Simulation summary

We ran LDA on antiperovskite La3InO and found that its Poisson's ratio (Hill) is 0.277, its polycrystalline longitudinal sound velocity is 4.251 km/s, its aggregate shear-wave velocity VS is 2.362 km/s and its ΘD (elastic) is 269.7 K.
When rock-salt HfC in Fm-3m is calculated with r²SCAN, the Poisson's ratio (Hill) is 0.188, the polycrystalline longitudinal sound velocity is 6.390 km/s, the aggregate shear-wave velocity VS is 3.960 km/s and the ΘD (elastic) is 561.0 K. As measured, it has a Poisson's ratio of 0.166 (polycrystal, 95% dense, 298 K) and a Debye temperature of 552 K (NaCl type, from elastic constants).
When Zn2SiS4 in Fd-3m is calculated with PET-OMat-S (machine-learned potential), the Poisson's ratio (Hill) is 0.319, the polycrystalline longitudinal sound velocity is 5.837 km/s, the aggregate shear-wave velocity VS is 3.012 km/s and the ΘD (elastic) is 381.2 K.
We ran LDA on Ba4O3F in Pm-3m and found that its Poisson's ratio (Hill) is 0.294, its polycrystalline longitudinal sound velocity is 4.747 km/s, its aggregate shear-wave velocity VS is 2.564 km/s and its ΘD (elastic) is 314.9 K.
When Ta3Pd in Pm-3n is calculated with HSE06, the Poisson's ratio (Hill) is 0.305, the polycrystalline longitudinal sound velocity is 4.759 km/s, the aggregate shear-wave velocity VS is 2.521 km/s and the ΘD (elastic) is 324.9 K.
When Ti6InBi in Pm-3 is calculated with PBEsol, the Poisson's ratio (Hill) is 0.376, the polycrystalline longitudinal sound velocity is 4.729 km/s, the aggregate shear-wave velocity VS is 2.105 km/s and the ΘD (elastic) is 271.4 K.
When SrScGa2 in Amm2 is calculated with PBEsol, the Poisson's ratio (Hill) is 0.244, the polycrystalline longitudinal sound velocity is 3.997 km/s, the aggregate shear-wave velocity VS is 2.325 km/s and the ΘD (elastic) is 266.0 K.
We ran PBEsol on La2AuGe in Amm2 and found that its Poisson's ratio (Hill) is 0.331, its polycrystalline longitudinal sound velocity is 3.456 km/s, its aggregate shear-wave velocity VS is 1.736 km/s and its ΘD (elastic) is 194.3 K.
We ran PET-OMAD-S (machine-learned potential) on TiNiGe half-Heusler and found that its Poisson's ratio (Hill) is 0.266, its polycrystalline longitudinal sound velocity is 6.172 km/s, its aggregate shear-wave velocity VS is 3.485 km/s and its ΘD (elastic) is 472.4 K.
When ordered Mg0.75Hg0.25S in P-43m is calculated with PBEsol+D3(BJ), the Poisson's ratio (Hill) is 0.390, the polycrystalline longitudinal sound velocity is 4.752 km/s, the aggregate shear-wave velocity VS is 2.020 km/s and the ΘD (elastic) is 239.3 K.
When Sr2CdSi in Amm2 is calculated with PBEsol, the Poisson's ratio (Hill) is 0.255, the polycrystalline longitudinal sound velocity is 3.789 km/s, the aggregate shear-wave velocity VS is 2.174 km/s and the ΘD (elastic) is 229.7 K.
When W2CSi in Pmm2 is calculated with PBEsol, the Poisson's ratio (Hill) is 0.336, the polycrystalline longitudinal sound velocity is 5.452 km/s, the aggregate shear-wave velocity VS is 2.711 km/s and the ΘD (elastic) is 386.1 K.
When α-quartz SiO2 in P3221 is calculated with PBEsol (remark: doubtful), the Poisson's ratio (Hill) is 0.038. Measurements on SiO2 (P3221) find a Poisson's ratio of 0.077 (quartz, single crystal, isotropic average).
When Hf5FeS6 in P-31m is calculated with PBEsol (remark: not the ground state), the Poisson's ratio (Hill) is 0.263, the polycrystalline longitudinal sound velocity is 5.212 km/s, the aggregate shear-wave velocity VS is 2.956 km/s and the ΘD (elastic) is 387.1 K.
We ran PBEsol on zinc-blende MgSe (at 0.5 GPa) and found that its Poisson's ratio (Hill) is 0.366, its polycrystalline longitudinal sound velocity is 4.593 km/s, its aggregate shear-wave velocity VS is 2.114 km/s and its ΘD (elastic) is 239.7 K.
When rock-salt BaO in Fm-3m is calculated with r²SCAN, the Poisson's ratio (Hill) is 0.289, the polycrystalline longitudinal sound velocity is 4.585 km/s, the aggregate shear-wave velocity VS is 2.498 km/s and the ΘD (elastic) is 299.3 K. Experimentally, it has a Poisson's ratio of 0.297 (rock salt, 298 K, adiabatic, Hill average of single-crystal constants, ultrasonic pulse), a longitudinal speed of sound of 4.523 km/s (rock salt, 298 K, adiabatic, Hill average of single-crystal constants, ultrasonic pulse), a transverse speed of sound of 2.476 km/s (rock salt, 296 K, adiabatic, Hill average of single-crystal constants, ultrasonic pulse) and a Debye temperature of 297 K (rock salt, 296 K, from elastic constants, Hill average of single-crystal constants).
We ran PBEsol on Mg3ZrCu4 in Im-3m and found that its Poisson's ratio (Hill) is 0.334, its polycrystalline longitudinal sound velocity is 4.904 km/s, its aggregate shear-wave velocity VS is 2.449 km/s and its ΘD (elastic) is 326.8 K.
We ran PBEsol on BiRhF6 in R-3 (remark: doubtful) and found that its Poisson's ratio (Hill) is 0.192.
We ran PBEsol on KSbF6 in Fm-3m and found that its Poisson's ratio (Hill) is 0.347.
When TaIr in Cmcm is calculated with PBEsol, the Poisson's ratio (Hill) is 0.348, the polycrystalline longitudinal sound velocity is 4.611 km/s, the aggregate shear-wave velocity VS is 2.225 km/s and the ΘD (elastic) is 294.7 K.
When Sr3InO in Pm-3m is calculated with BEEF-vdW, the Poisson's ratio (Hill) is 0.317.
When ScZrW4 in F-43m is calculated with vdW-DF3-opt2, the Poisson's ratio (Hill) is 0.328, the polycrystalline longitudinal sound velocity is 4.865 km/s, the aggregate shear-wave velocity VS is 2.459 km/s and the ΘD (elastic) is 311.7 K.
When Gd4O4SeS in C2/m is calculated with r²SCAN, the Poisson's ratio (Hill) is 0.269, the polycrystalline longitudinal sound velocity is 5.167 km/s, the aggregate shear-wave velocity VS is 2.903 km/s and the ΘD (elastic) is 369.6 K.
When Hf4BN3 in Pm-3m is calculated with r²SCAN, the Poisson's ratio (Hill) is 0.215, the polycrystalline longitudinal sound velocity is 6.149 km/s, the aggregate shear-wave velocity VS is 3.705 km/s and the ΘD (elastic) is 532.6 K.
We ran AM05 on CsLiTeO4 in F-43m and found that its Poisson's ratio (Hill) is 0.340, its polycrystalline longitudinal sound velocity is 3.545 km/s, its aggregate shear-wave velocity VS is 1.744 km/s and its ΘD (elastic) is 205.8 K.
When CsK2As in Fm-3m is calculated with PBEsol, the Poisson's ratio (Hill) is 0.264, the polycrystalline longitudinal sound velocity is 2.815 km/s, the aggregate shear-wave velocity VS is 1.595 km/s and the ΘD (elastic) is 162.1 K.
When A15 Nb3Rh is calculated with r²SCAN, the Poisson's ratio (Hill) is 0.308, the polycrystalline longitudinal sound velocity is 6.053 km/s, the aggregate shear-wave velocity VS is 3.187 km/s and the ΘD (elastic) is 412.3 K.
We ran PBEsol on ScZrIr2 in Cmmm and found that its Poisson's ratio (Hill) is 0.351, its polycrystalline longitudinal sound velocity is 4.681 km/s, its aggregate shear-wave velocity VS is 2.243 km/s and its ΘD (elastic) is 292.9 K.
We ran LDA on rock-salt SrS and found that its Poisson's ratio (Hill) is 0.239, its polycrystalline longitudinal sound velocity is 5.288 km/s, its aggregate shear-wave velocity VS is 3.097 km/s and its ΘD (elastic) is 346.4 K.
We ran PBEsol on Mg2PtAg in Pmmm and found that its Poisson's ratio (Hill) is 0.378, its polycrystalline longitudinal sound velocity is 3.801 km/s, its aggregate shear-wave velocity VS is 1.681 km/s and its ΘD (elastic) is 221.9 K.
When Ti3TaO in Pm-3m is calculated with HSE06, the Poisson's ratio (Hill) is 0.286, the polycrystalline longitudinal sound velocity is 6.325 km/s, the aggregate shear-wave velocity VS is 3.465 km/s and the ΘD (elastic) is 474.2 K.
We ran HISS on Hf3TaC in Pm-3m and found that its Poisson's ratio (Hill) is 0.277, its polycrystalline longitudinal sound velocity is 4.625 km/s, its aggregate shear-wave velocity VS is 2.567 km/s and its ΘD (elastic) is 323.5 K.